First-principles data

RPBE predicts that zinc blende GaSb (F-43m, No. 216) (lattice parameters set to AlSb values) has a theoretical bandgap of 0.0 eV. When unstrained GaSb (F-43m) is measured, the band gap is 0.8 eV (80 K, optical absorption edge).
PBEsol gives cubic SrTiO3 (Pm-3m) (-3% biaxial strain in the (111) plane, other dimensions held) a lowest q = 0 optical phonon frequency ν_opt (minus sign if imaginary) of 102.4 cm⁻¹.
PBEsol predicts that CsCl-type RuTi (remark: without LO-TO splitting) has a highest optical phonon frequency at Γ of 232 cm⁻¹.
LDA predicts that Sn2S2TeSe (P3m1, No. 156) has a N(E) within ~0.4 eV of EF of 0.279 states/eV per atom.
r2SCAN predicts that B2 MgAg (Pm-3m, No. 221) has a cell volume per atom of 18 Å3/atom. In the lab, it shows a volume of 18.00 Å³/atom (diffraction).
EAM (force field) predicts that intermetallic Cu2Co3Ni3 (P-4m2, No. 115) has a compression modulus of 167 GPa.
PBE gives ScInN2 (scandium indium nitride) (R-3m, No. 166) (+2.4% isotropic strain within the (0001) plane) an E_strained − E_unstrained of 16.78 meV atom⁻¹ and an average in-plane stress (tensile positive) of 9.052 GPa.
PBEsol predicts that CaIrS2O (Cmcm, No. 63) has a theoretical bandgap of 0.0 eV.
PBE predicts that Si8C7Ge (Pm, No. 6) (uniaxial strain ∥ [001]: +2.25%) has a cell volume per atom of 12 Å3/atom.
EAM (force field) gives intermetallic Pt2NiAg2Cu7 (Pmm2, No. 25) (remark: without LO-TO splitting) a highest optical phonon frequency at Γ of 252 cm⁻¹.
PET-OMat-S (machine-learned potential) predicts that Cs2SnPCl (P-6m2, No. 187) has a compression modulus of 18 GPa.
SevenNet-0 (machine-learned potential) predicts that Sn2GeSi (Pm, No. 6) (shear strain of +1.2% between the [010] and [100] directions) has an E_strained − E_unstrained of 0.194 meV atom⁻¹ and a tangential stress of 0.180 GPa.